DFT results

## FeNbO3 (space group R-3)
DFT (PBEsol) results
magnetic moment: 0.6 μB/atom

## Fe3 Ta2 Zr1 (space group P4/mmm)
hybrid DFT (HSE06) results
magnetic moment: 0.6 μB/atom

## MnPd (space group P4/mmm), +3% biaxial strain in the (001) plane
DFT (LDA) results
remark: not the ground state
magnetic moment: 2.1 μB/atom

## Co6PtPd (space group P4/mmm)
r2SCAN+rVV10 results
magnetic moment: 1.5 μB/atom

## Ca3 Fe1 Nb2 O9 (space group P-3m1), at 3 GPa
DFT (LDA) results
remark: doubtful: the run may have ended in a false, metastable or unconverged electronic or spin state
magnetic moment: 0.3 μB/atom

## In1 Ni1 Pd4 (space group Cmmm)
PBEsol+SOC results
magnetic moment: 0.1 μB/atom

## Co3 Nb1 Ru1 Ta1 (space group R3m)
MS1 results
magnetic moment: 0.7 μB/atom

## fct CoPt, -0.75% (001) biaxial strain
PBEsol+SOC results
magnetic moment: 1.1 μB/atom
measured: unstrained CoPt (P4/mmm): net moment 1.2 μB/atom